DFT results

* Mn6FeAlO2 (Fm-3m): GGA-PBEsol elastic stiffness constant C<sub>44</sub> 37.22 GPa, maximum site-projected spin moment 2.838 Bohr magnetons, Poisson's ratio (Voigt–Reuss–Hill average) 0.296, longitudinal wave speed c<sub>L</sub> in a polycrystal 4.785 km/s, isotropic aggregate V<sub>S</sub> 2.578 km/s, θ<sub>D</sub> from elastic constants 381.5 K
* BaPb<sub>4</sub>Se<sub>5</sub> (Immm, orthorhombic): SOGGA (remark: doubtful) harmonic average of the effective mass of holes over crystal directions 0.245 m_e
* ordered AgAl<sub>0.5</sub>In<sub>0.5</sub>S<sub>0.5</sub>Te<sub>1.5</sub> (P1, triclinic): GGA-PBEsol average volume per atom 29 Å^3/atom
* CsAg<sub>2</sub>CdF<sub>5</sub> (Immm, orthorhombic): HSE06 hybrid DFT calculated E<sub>g</sub> (direct) 3.261 eV, median optical transition energy E<sub>med</sub> 12.97 eV
* Zr<sub>2</sub>Ti<sub>2</sub>CrN<sub>5</sub> (Cm, monoclinic), moments aligned ↑↑↓: sX-LDA net magnetic moment μ 0.1 μB/atom
* CrFe<sub>5</sub>Zn<sub>2</sub> (I4/mmm, tetragonal): GGA-PBEsol (remark: doubtful; without LO-TO splitting) maximum zone-center phonon frequency (no LO-TO splitting) 278 cm⁻¹
* SmCoGe (P4/nmm, tetragonal): GGA-PBEsol E<sub>f</sub> -0.6 eV per atom
* GeBi<sub>2</sub>Se<sub>4</sub> (R-3m, rhombohedral), biaxial ε<sub>∥</sub> = +0.8%, (0001) plane: DFT-LDA DOS within ~0.2 eV of E<sub>F</sub> 0.429 states/eV per atom
* AuNiCo<sub>6</sub>In<sub>4</sub> (P3m1, trigonal): GGA-PBEsol net magnetic moment μ 0.6 μB/atom
* Pd<sub>9</sub>AlSn<sub>2</sub> (P4/mmm, tetragonal): N12 DOS within ~0.4 eV of E<sub>F</sub> 0.602 states/eV per atom
* Cu<sub>3</sub>Mg (Pm-3m, cubic): optB86b-vdW lowest zone-center optical phonon frequency (negative if imaginary) 147.8 cm⁻¹
* VAu<sub>2</sub> (Cmcm, orthorhombic), biaxial ε<sub>∥</sub> = -1%, (001) plane: GGA-PBEsol longest V bond length in the first coordination shell 2.806 angstrom, lattice strain perpendicular to the (001) planes 0.479 %
* CrRu<sub>3</sub>Co<sub>2</sub> (Amm2, orthorhombic): r2SCAN meta-GGA average volume per atom 12 Å^3/atom
* Zr<sub>2</sub>NbSb (P4/mmm, tetragonal): PET-OMat-S (machine-learned potential) lowest zone-center optical phonon frequency (negative if imaginary) 120.0 cm⁻¹
* Zn6SSeTe4 (Cm): MACE-MPA-0 (machine-learned potential) compression modulus 22 GPa
* ordered Sn<sub>0.2</sub>Si<sub>0.8</sub> (I-4m2, tetragonal), biaxial ε<sub>∥</sub> = -1%, (001) plane: GFN1-xTB (tight binding) energy relative to the unstrained structure 1.662 meV atom⁻¹, average in-plane stress (tensile positive) -1.108 GPa
* Ga2O3 (Pnma): HSE06 hybrid DFT average volume per atom 12 Å^3/atom [lab value: Ga2O3 (C2/m): volume = 10.44 Å³/atom (273 K, diffraction)]
* Tl<sub>2</sub>PuCl<sub>6</sub> (P-3m1, trigonal): PET-OMat-S (machine-learned potential) average volume per atom 34 Å^3/atom
* CoAsO4 (P2/m): PBE0 calculated E<sub>g</sub> (direct) 5.172 eV
* ordered W<sub>0.75</sub>Mo<sub>0.25</sub>Se<sub>1.5</sub>Te<sub>0.5</sub> (Pmm2, orthorhombic), [010], [001] shear strain component = +6.75%: r²SCAN+D3(BJ) harmonic average of the effective mass of holes over crystal directions 1.000 m_e, energy relative to the unstrained structure 4.432 meV atom⁻¹, σ<sub>shear</sub> 0.613 GPa
* Ta<sub>2</sub>O<sub>5</sub> (Pbam, orthorhombic), +2% [100] uniaxial strain, lateral dimensions fixed: PET-OMAD-S+D3(BJ) (machine-learned potential) (remark: doubtful: it relaxed to a cell whose proportions differ from the given one's by over 8%) energy relative to the unstrained structure 2.590 meV atom⁻¹, applied uniaxial stress (σ > 0 for tension) 1.929 GPa
* TiNb (Pmmn): MS1 DOS within ~0.2 eV of E<sub>F</sub> 1.640 states/eV per atom
* C3H3N7S3 (P-1): HSE12s (remark: doubtful) conduction-band effective mass 1.38 m_e
* NbMo<sub>2</sub>Se<sub>2</sub>Te<sub>4</sub> (P3m1, trigonal): rev-vdW-DF2 DOS within ~0.2 eV of E<sub>F</sub> 0.536 states/eV per atom